Rh₃Cu₂Ag₂ (I4/mmm, tetragonal)
functional: r²SCAN
volume: 14 A^3/atom

Co₄PtFe (Pmm2, orthorhombic)
functional: SevenNet-0 (machine-learned potential)
G_VRH: 73.37 GPa
VRH Young's modulus: 200.9 GPa
Poisson's ratio νH in the Hill approximation: 0.369
vL (polycrystal): 5.572 km/s
speed of sound (shear waves, polycrystal): 2.539 km/s
Debye temperature from elastic constants: 373.9 K

InGa6N7 (R3m)
functional: r²SCAN
a-axis lattice constant: 3.232 Å
c-axis lattice parameter: 55.73 Å
crystallographic density Dx: 6.235 g/cm³
average nearest-neighbor distance: 1.955 Å
d_min(Ga–first shell): 1.921 Å
longest Ga bond length in the first coordination shell: 1.973 Å

Rh₂Pt₇ (P3̄1m, trigonal)
functional: HSE06
computed VBM–CBM gap: 0.0 eV

Y4ZrN5 (I4/m)
functional: r2SCAN-L
volume: 14 A^3/atom

Hg₄Cu₃ (I4/mmm, tetragonal)
functional: optPBE-vdW
density of states within about 0.2 eV of the Fermi energy: 0.326 states/eV per atom

CuGaSi₂O₆ (R3, rhombohedral)
functional: TASK
computed lowest direct bandgap: 1.577 eV

AuVF6 (R-3)
functional: HSE12
computed lowest direct bandgap: 2.509 eV

CdAlBr5 (Immm)
functional: optB88-vdW
volume: 31 A^3/atom

Mg2Cd2SeTe3 (Amm2)
functional: r²SCAN
median optical excitation energy: 5.228 eV

Ti₂Cr₂AlC₃ (P6₃/mmc, hexagonal)
functional: MACE-MPA-0 (machine-learned potential)
volume: 11 A^3/atom

sodium titanium disulfide (P3̄m1, trigonal), 10 GPa
functional: r²SCAN
density of states within about 0.2 eV of the Fermi energy: 0.510 states/eV per atom
average Fermi velocity: 3.663 10⁵ m/s

CsCl-type YbZn
functional: rVV10
average Fermi velocity: 1.943 10⁵ m/s

Cu₂MgCl₄ (Aem2, orthorhombic), 1.5 GPa
functional: PBEsol
volume: 20 A^3/atom

Ta2Mo5 (C2/m)
functional: RPA@r2SCAN
formation energy from the elements: -0.1 eV atom⁻¹

WTa2S2Se4 (Cm)
functional: rev-vdW-DF2
density of states within about 0.2 eV of the Fermi energy: 0.234 states/eV per atom

Ba₃HfMn₂O₉ (P3̄m1, trigonal), +3% [0001]/[112̄0] shear strain
functional: PBEsol+U
maximum site-projected spin moment: 2.854 Bohr magnetons

Fe₃Co₄Ni₅ (Pmm2, orthorhombic), +1.5% biaxial strain in (001), no Poisson relaxation
functional: PET-OMat-S (machine-learned potential)
strain energy per atom: 5.786 meV/atom
direction-averaged in-plane stress σip (positive for tension): 5.508 GPa

Ta₂Mn₄FeIr (Pm, monoclinic)
functional: LDA
remark: not the ground state
magnetic moment per atom: 0.6 μB per atom

Ni2PdSn2 (P3m1), +1.5% biaxial strain in the (0001) plane, other dimensions held
functional: HSE06
density of states within about 0.2 eV of the Fermi energy: 0.329 states/eV per atom

CsMg₂Cd₂As₃ (P4mm, tetragonal)
functional: PET-MAD-S 1.6+D3(BJ) (machine-learned potential)
volume: 27 A^3/atom

PbSiGe₂ (Amm2, orthorhombic), uniaxially strained by +1.6% along [100]
functional: r²SCAN
density of states within about 0.2 eV of the Fermi energy: 0.054 states/eV per atom
strain energy per atom: 1.813 meV/atom
σ (uniaxial, tension positive): 1.403 GPa

Nd2CN2O2 (P-3m1)
functional: PBEsol
a-axis lattice constant: 3.832 Å
c-axis lattice parameter: 8.222 Å
crystallographic density Dx: 5.724 g/cm³
average nearest-neighbor distance: 1.847 Å
experiment: a = 3.884, c = 8.311 Å (powder X-ray diffraction)

AuNCO (Cmcm, orthorhombic), 8 GPa
functional: LDA
remark: doubtful
directionally averaged hole effective mass (harmonic mean): 0.550 m_0